* AlGa3N4 (No. 156): PBEsol hole mass (harmonic mean over directions) 0.530 m_e
* PbZrO2Se (No. 123), P = 3 GPa: PBEsol lattice constant a 4.113 Å, lattice constant c 5.343 Å, density 7.520 g/cm³, mean distance to the nearest neighbour 2.350 Å, shortest distance from Pb to its first shell of neighbours 2.909 Å, longest distance from Pb to its first shell of neighbours 2.909 Å
* Cd2TiSnO6 (No. 146), (0001) biaxial strain, ε = -1.6%: r2SCAN computed smallest direct gap 3.038 eV
* BiSbSTe2 (No. 8), (100) biaxial strain, ε = +1.6%: HSE06@PBE computed band gap 0.23 eV
* Sn2GeSi (No. 25), (001) biaxial strain, ε = +1%: LDA lattice constant a 4.235 Å, lattice constant b 4.295 Å, lattice constant c 5.980 Å, density 5.162 g/cm³, mean distance to the nearest neighbour 2.539 Å, shortest distance from Si to its first shell of neighbours 2.472 Å
* TiZrSi2O8 (No. 119), with the lattice vectors of HfZrSi2O8: PBE computed band gap 2.34 eV
* rhombohedral GeTe: LDA formation energy -0.10 eV/atom; vs experiment: formation enthalpy = -32.64 kJ/mol (298 K)
* Sb2S3, two-dimensional crystal: LAK computed smallest direct gap 1.630 eV
* Ga2SbP2As (No. 44): PET-OMat-S (machine-learned potential) shear modulus (Hill average) 23.62 GPa, Young's modulus (Hill average) 59.81 GPa
* Pd (Fm-3m): PBE elastic constant C44 63.31 GPa, Poisson's ratio (Hill average) 0.383, longitudinal speed of sound in a polycrystal 4.432 km/s, transverse speed of sound in a polycrystal 1.933 km/s, elastic Debye temperature 261.7 K; vs experiment: C44 = 71.7 GPa (at room temperature, on a single crystal), Poisson's ratio = 0.39 (296 K, annealed), longitudinal speed of sound = 4540 m/s (fcc, 293 K), transverse speed of sound = 1900 m/s (fcc), Debye temperature = 275 K (from elastic constants, elastic constants extrapolated to 0 K)
* Zr9MoCr3Ni (No. 194): PBE net magnetic moment 0.00 μB/atom
* HgZn7SeTe7 (No. 6): PET-OMat-S (machine-learned potential) shear modulus (Hill average) 20.21 GPa, Young's modulus (Hill average) 52.17 GPa, Poisson's ratio (Hill average) 0.291, longitudinal speed of sound in a polycrystal 3.466 km/s, transverse speed of sound in a polycrystal 1.882 km/s, elastic Debye temperature 202.0 K
* AgCuAl (No. 44): MACE-MPA-0 (machine-learned potential) (remark: doubtful) shear modulus (Hill average) 22.52 GPa, Young's modulus (Hill average) 62.76 GPa, elastic constant C11 99.11 GPa, elastic constant C12 96.22 GPa, elastic constant C13 94.19 GPa, elastic constant C33 128.7 GPa
* TiSiO4 (No. 65): PBEsol (remark: doubtful) mean electronic relative permittivity 5.740
* Sr2TiSnO6 (No. 25), P = 2.5 GPa: LDA (remark: doubtful) hole mass (harmonic mean over directions) 1.074 m_e
* Sn5GeSi10 (No. 3), (100) biaxial strain, ε = +1%: GFN1-xTB (tight binding) volume 24.6 Å³/atom